DFT results

PBE+D3(BJ) predicts that 1T-ZrSe2 in P-3m1 (on the lattice of SnSe2) has an elastic stiffness constant C33 of 39.65 GPa, an elastic stiffness constant C44 of 13.59 GPa and a VRH Poisson's ratio of 0.183.
GGA-PBEsol predicts that hexagonal-diamond Ge in P63/mmc has a bulk elastic modulus of 67 GPa. In the lab, Ge (4-coordinated, Fd-3m) shows a bulk modulus of 75 GPa.
GGA-PBE predicts that fluorite-type CoSi2 in Fm-3m has an electronic DOS in a window of about ±0.2 eV centered on the Fermi energy of 0.350 states/eV per atom and a Fermi velocity averaged over the Fermi surface of 7.389 10⁵ m/s.
r²SCAN predicts that monoclinic Ga8P3As3Sb2 in Pm has a minimum first-shell distance around Sb of 2.565 Å and a first-shell Sb bond distance (max.) of 2.620 Å.
r²SCAN predicts that orthorhombic Zn3SO2 in Cmc21 has a volume of 14.0 Å³ per atom.
WC predicts that orthorhombic ordered In0.75Ga0.25S in Cmmm has an electronic DOS in a window of about ±0.2 eV centered on the Fermi energy of 0.344 states/eV per atom.
r2SCANh gives monoclinic CdMgV2O7 in C2 a calculated lowest direct bandgap of 4.042 eV.
GGA-PBE gives monoclinic ordered AlP0.375As0.625 in Cm (Cm-ordered, unlike-pair fraction 50%) a volume of 22.5 Å³ per atom.
GGA-PBE predicts that orthorhombic MnCoNi6 in Pmm2 has a first-shell Ni bond distance (max.) of 2.578 Å.
WC gives cubic Li2O in Fm-3m ((111) biaxial strain, ε = -2%) a calculated energy gap of 4.92 eV. As measured, unstrained Li2O (Fm-3m) has a band gap of 8.0 eV.
GGA-PBEsol gives triclinic Li3Te4TaO12 in P1 a calculated energy gap of 2.98 eV.
GGA-PBEsol gives tetragonal BaTe2 in I4/mcm ((001) biaxial strain, ε = -1%) a total energy per atom referenced to zero strain of 1.527 meV per atom and an average in-plane stress (tensile positive) of -0.641 GPa.